Within r2SCAN+U, AgFe(SeO4)2 (C2/m) is found to have a hydrostatic pressure coefficient of the energy gap of 8.4 meV/GPa, a calculated volumetric deformation potential of the energy gap of -0.27 eV, a calculated derivative of the smallest direct gap with respect to ln V of -0.23 eV, a log-log slope of magnetic moment versus volume of 0.00 and a bulk modulus (K) of 31.7 GPa.
Within r2SCAN+rVV10, C26H22N6 (P-1) is found to have a hydrostatic pressure coefficient of the energy gap of -70.8 meV/GPa, a calculated volumetric deformation potential of the energy gap of 0.94 eV, a calculated derivative of the smallest direct gap with respect to ln V of 0.60 eV and a bulk modulus (K) of 13.3 GPa.
In the lab, WCuO4 (triclinic cuproscheelite, P-1) shows a bulk modulus of 139 GPa (high-pressure powder x-ray diffraction). Within DFT (r2SCAN), monoclinic wolframite-type WCuO4 is found to have a hydrostatic pressure coefficient of the energy gap of -40.4 meV/GPa, a calculated volumetric deformation potential of the energy gap of 5.38 eV, a calculated derivative of the smallest direct gap with respect to ln V of 5.77 eV, a log-log slope of magnetic moment versus volume of 0.07 and a bulk modulus (K) of 133 GPa.
natisite-type TiLi2SiO5 was studied in DFT (r2SCAN), where its hydrostatic pressure coefficient of the energy gap equals 18.4 meV/GPa, its calculated volumetric deformation potential of the energy gap equals -1.95 eV, its calculated derivative of the smallest direct gap with respect to ln V equals -2.59 eV and its bulk modulus (K) equals 106 GPa.
NaFeW2O8 (P2/c) was studied in r2SCAN+U, where its hydrostatic pressure coefficient of the energy gap equals 3.2 meV/GPa, its calculated volumetric deformation potential of the energy gap equals -0.32 eV, its calculated derivative of the smallest direct gap with respect to ln V equals -0.29 eV, its log-log slope of magnetic moment versus volume equals 0.05 and its bulk modulus (K) equals 97.2 GPa.
Within r2SCAN+rVV10, rhombohedral ReNa2Cl6 (R-3) is found to have a hydrostatic pressure coefficient of the energy gap of -89.3 meV/GPa, a calculated volumetric deformation potential of the energy gap of 1.35 eV, a calculated derivative of the smallest direct gap with respect to ln V of 0.95 eV, a log-log slope of magnetic moment versus volume of 0.06 and a bulk modulus (K) of 15.1 GPa.
rhombohedral P2TeS6 (R3) was studied in r2SCAN+rVV10, where its hydrostatic pressure coefficient of the energy gap equals -37.9 meV/GPa, its calculated volumetric deformation potential of the energy gap equals 0.72 eV, its calculated derivative of the smallest direct gap with respect to ln V equals 0.27 eV and its bulk modulus (K) equals 18.9 GPa.
Within DFT (r2SCAN), monoclinic ZnCuSrF6 (C2) is found to have a hydrostatic pressure coefficient of the energy gap of -34.8 meV/GPa, a calculated volumetric deformation potential of the energy gap of 1.90 eV, a calculated derivative of the smallest direct gap with respect to ln V of 1.81 eV, a log-log slope of magnetic moment versus volume of 0.15 and a bulk modulus (K) of 54.6 GPa.
Within DFT (r2SCAN), rhombohedral Pt2CaSr7O12 (R32) is found to have a hydrostatic pressure coefficient of the energy gap of 10.4 meV/GPa, a calculated volumetric deformation potential of the energy gap of -1.12 eV, a calculated derivative of the smallest direct gap with respect to ln V of -1.12 eV and a bulk modulus (K) of 108 GPa.
Within DFT (r2SCAN), monoclinic CaP7 (P21/c) is found to have a hydrostatic pressure coefficient of the energy gap of -36.3 meV/GPa, a calculated volumetric deformation potential of the energy gap of 1.57 eV, a calculated derivative of the smallest direct gap with respect to ln V of 1.59 eV and a bulk modulus (K) of 43.3 GPa.
Ca4PBr5 (C2/m) was studied in r2SCAN+rVV10, where its hydrostatic pressure coefficient of the energy gap equals -74.1 meV/GPa, its calculated volumetric deformation potential of the energy gap equals 1.92 eV, its calculated derivative of the smallest direct gap with respect to ln V equals 1.83 eV and its bulk modulus (K) equals 25.9 GPa.
monoclinic V5RbS8 (Cm) was studied in DFT (r2SCAN), where its hydrostatic pressure coefficient of the energy gap equals -1.8 meV/GPa, its calculated volumetric deformation potential of the energy gap equals 0.11 eV, its calculated derivative of the smallest direct gap with respect to ln V equals 0.19 eV, its log-log slope of magnetic moment versus volume equals 0.44 and its bulk modulus (K) equals 64.1 GPa.
FeGa2Se2S2 (C2) was studied in DFT (r2SCAN), where its hydrostatic pressure coefficient of the energy gap equals -12.1 meV/GPa, its calculated volumetric deformation potential of the energy gap equals 0.54 eV, its calculated derivative of the smallest direct gap with respect to ln V equals 0.39 eV, its log-log slope of magnetic moment versus volume equals 0.07 and its bulk modulus (K) equals 44.8 GPa.
orthorhombic Sn2MnSbSe5 (Cmc21) was studied in r2SCAN+rVV10, where its hydrostatic pressure coefficient of the energy gap equals 11.7 meV/GPa, its calculated volumetric deformation potential of the energy gap equals -0.38 eV, its calculated derivative of the smallest direct gap with respect to ln V equals -1.12 eV, its log-log slope of magnetic moment versus volume equals 0.30 and its bulk modulus (K) equals 32.2 GPa.
Within r2SCAN+rVV10, monoclinic C14H12CoF2O6 (P21/c) is found to have a hydrostatic pressure coefficient of the energy gap of -45.2 meV/GPa, a calculated volumetric deformation potential of the energy gap of 0.73 eV, a calculated derivative of the smallest direct gap with respect to ln V of 0.73 eV, a log-log slope of magnetic moment versus volume of -0.01 and a bulk modulus (K) of 16.2 GPa.
Within DFT (r2SCAN), double perovskite TaInCa2O6 is found to have a hydrostatic pressure coefficient of the energy gap of 31.0 meV/GPa, a calculated volumetric deformation potential of the energy gap of -5.10 eV, a calculated derivative of the smallest direct gap with respect to ln V of -5.29 eV and a bulk modulus (K) of 165 GPa.